{"compound": "Bi₄Se₃", "space_group": "R-3m, rhombohedral", "expt.": "volume = 30.08 Å³/atom (diffraction)", "method": "GFN1-xTB (tight binding)", "average volume per atom [Å³ per atom]": 27.4}
{"compound": "MgZn₃Se₂Te₂", "space_group": "P3m1, trigonal", "system": "ε_biax = +1.6% in the (0001) plane", "method": "PET-OMat-S (machine-learned potential)", "average volume per atom [Å³ per atom]": 28.2}
{"compound": "Nb", "space_group": "Im-3m", "expt.": "volume = 18.56 Å³/atom (diffraction)", "method": "DFT (r2SCAN)", "average volume per atom [Å³ per atom]": 18.0}
{"compound": "AlMoCo6", "space_group": "P-6m2", "system": "-1.6% biaxial strain in the (11-20) plane", "method": "EAM (force field)", "average volume per atom [Å³ per atom]": 12.2}
{"compound": "Sc₃InN₄", "space_group": "Cmmm, orthorhombic", "method": "SevenNet-0 (machine-learned potential)", "average volume per atom [Å³ per atom]": 11.8}
{"compound": "LiO₄Cl", "space_group": "Cmcm, orthorhombic", "expt.": "LiO4Cl (Pnma): volume = 12.05 Å³/atom (diffraction)", "method": "DFT-PBEsol", "average volume per atom [Å³ per atom]": 12.2}
{"compound": "CaCu5-type YCu₅", "expt.": "volume = 14.81 Å³/atom (diffraction)", "method": "SevenNet-0 (machine-learned potential)", "average volume per atom [Å³ per atom]": 14.9}
{"compound": "wurtzite AlP", "space_group": "P63mc", "method": "WC", "average volume per atom [Å³ per atom]": 20.7}
{"compound": "Ta", "space_group": "Im-3m", "system": "at 4 GPa", "expt.": "Ta (Im-3m) at ambient pressure: volume = 18.06 Å³/atom (diffraction)", "method": "DFT-PBEsol", "average volume per atom [Å³ per atom]": 17.3}
{"compound": "CaHgI₃", "space_group": "R3c, rhombohedral", "method": "DFT (r2SCAN)", "average volume per atom [Å³ per atom]": 40.2}
{"compound": "Ru₂NiGe₂Si", "space_group": "P3m1, trigonal", "system": "at a pressure of 9 GPa", "method": "DFT-PBEsol", "average volume per atom [Å³ per atom]": 12.5}
{"compound": "Ge₂BiSbTe₅", "space_group": "Cm, monoclinic", "method": "DFT (r2SCAN)", "average volume per atom [Å³ per atom]": 32.8}
{"compound": "HfZrTi2Si8", "space_group": "Amm2", "method": "DFT (r2SCAN)", "average volume per atom [Å³ per atom]": 15.3}
{"compound": "Al2B3N5", "space_group": "R3m", "method": "DFT (r2SCAN)", "average volume per atom [Å³ per atom]": 7.7}
{"compound": "InGa5N6", "space_group": "Cm", "system": "-0.5% biaxial strain in the (001) plane", "method": "GFN1-xTB (tight binding)", "average volume per atom [Å³ per atom]": 13.5}
{"compound": "Pb₃PdVO₆", "space_group": "R-3c, rhombohedral", "method": "PBE+U", "average volume per atom [Å³ per atom]": 14.9}
{"compound": "LaBiAl₂O₆", "space_group": "R32, rhombohedral", "method": "MACE-MPA-0 (machine-learned potential)", "average volume per atom [Å³ per atom]": 11.2}
{"compound": "Al₃AgSn", "space_group": "Cm, monoclinic", "method": "DFT-PBEsol", "average volume per atom [Å³ per atom]": 18.6}
{"compound": "Ni2BiSb", "space_group": "P-6m2", "method": "DFT-PBE", "average volume per atom [Å³ per atom]": 18.8}
{"compound": "Pb2HfTiO6", "space_group": "P4mm", "system": "-1% biaxial strain in the (001) plane", "method": "DFT-PBEsol", "average volume per atom [Å³ per atom]": 13.2}
{"compound": "GaAlN₂", "space_group": "R3m, rhombohedral", "system": "ε_biax = +2% in the (11-20) plane", "method": "DFT-PBEsol", "average volume per atom [Å³ per atom]": 11.3}
{"compound": "TaNbW2Se8", "space_group": "P-6m2", "method": "DFT (LDA)", "average volume per atom [Å³ per atom]": 20.2}
{"compound": "hcp Ni", "space_group": "P63/mmc", "expt.": "Ni (Fm-3m): volume = 10.94 Å³/atom (diffraction)", "method": "MACE-MPA-0 (machine-learned potential)", "average volume per atom [Å³ per atom]": 10.9}
{"compound": "Na₂CoAlO₄", "space_group": "C2/m, monoclinic", "system": "-1.6% uniaxial strain parallel to [001]", "method": "PET-MAD-S 1.6 (machine-learned potential)", "average volume per atom [Å³ per atom]": 9.2}